DFT results

Within HSE06@PBE, a (11-20) slab of wurtzite Si0.5Ge0.5 (3.9 Å film with H-terminated surfaces) is found to have a calculated smallest direct gap of 4.083 eV. ZrNbN2 in P4/mmm was studied in DFT (PBEsol), where its density of states within about 0.4 eV of the Fermi level equals 0.432 states/eV per atom. A tellurium substitutional on selenium (Te_Se) (site 1 of 3) in HfSn4S7Se3 in P1, No. 1 (on 1 of 6 sublattice sites) was studied in PBE+D3(BJ), where its substitution energy equals 0.56 eV. spinel MnFe2O4 in Fd-3m, No. 227 was studied in DFT (PBEsol) (remark: not the ground state), where its density of states within about 0.4 eV of the Fermi level equals 1.036 states/eV per atom, its spin polarisation near the Fermi level equals -4.34 % and its largest spin moment on one atom equals 3.631 μB. In experiments on MnFe2O4 (Fd-3m), the ordered moment is 4.6 μB (spinel, powder, for Mn, 4.2 K, mean over tetrahedral A site, about 81% Mn, rest Fe, neutron diffraction). Ge2BiSb3Te8 in Pm, No. 6 was studied in rev-vdW-DF2, where its lattice constant a equals 7.462 Å, its lattice constant b equals 4.297 Å and its lattice constant c equals 14.00 Å. Within DFT (PBE), a mercury substitutional on aluminum (Hg_Al) in CsAlO2 in I4_1/amd, No. 141 (biaxial ε∥ = -1% on (001), doping level 1/8) is found to have a calculated widest gap near the Fermi level of 2.927 eV and a calculated gap between filled and empty levels of 0.000 eV. A two-dimensional (2D) nanosheet of rhombohedral WS2 (3 ML) was studied in PBE+D3(BJ) (remark: doubtful), where its ionization energy equals 5.02 eV. In experiments on WS2 (R3m), the ionisation energy is 5.74 eV (film, 1 layer). A two-dimensional (2D) nanosheet of La2O2Bi2SeS3 was studied in DFT (r2SCAN) (remark: doubtful: it includes the strain energy of another functional's geometry), where its energy of mixing from LaOBiS2 and LaOBiSe2 as such sheets equals 14.32 meV/atom. A (100) slab of ordered Cd0.5Hg0.5S in Pmn2_1, No. 31 (4.2 Å thin film) was studied in RPBE, where its electron affinity equals 3.80 eV. SnGeO4 in C2 was studied in r2SCAN+rVV10 (remark: doubtful: it includes the strain energy of another functional's geometry), where its energy of formation equals -1.59 eV/atom. Within RPBE, a lead substitutional on titanium (Pb_Ti) in a sheet of ordered TiCl1.5Br1.5 (on 1 of 8 sublattice sites) (remark: doubtful) is found to have a work function of 5.05 eV. Within DFT (LDA), a neutral Bi vacancy (site 1 of 2) in BiScSTe2 in R3m (30-atom cell) is found to have a density of states within about 0.4 eV of the Fermi level of 0.264 states/eV per atom. Within PBE+D3, a phosphorus substitutional on sulfur (P_S) in rock-salt MgS in Fm-3m, No. 225 (on 1 of 27 sublattice sites) is found to have a net spin moment of the cell of 1 μB and a largest spin moment on one atom of 0.601 μB. A sheet of SnBiSbTe4 in R3m (1 layer) was studied in HSE03 (remark: doubtful), where its electron affinity equals 4.34 eV. Within DFT (PBEsol), Cs2MnH3F3 in Fmm2 is found to have a volume of 18.9 Å³/atom. Within MACE-MPA-0 (machine-learned potential), ordered Li2Se0.75S0.25 in Pm-3m, No. 221 is found to have a shear modulus (Hill average) of 27.59 GPa, a Young's modulus (Hill average) of 65.03 GPa, a highest zone-centre vibration of the computed cell of 421.2 cm⁻¹, an energy of mixing from Li2Se and Li2S in the Fm-3m structure of 6.782 meV/atom, a Poisson's ratio (Hill average) of 0.178 and a longitudinal speed of sound in a polycrystal of 5.278 km/s.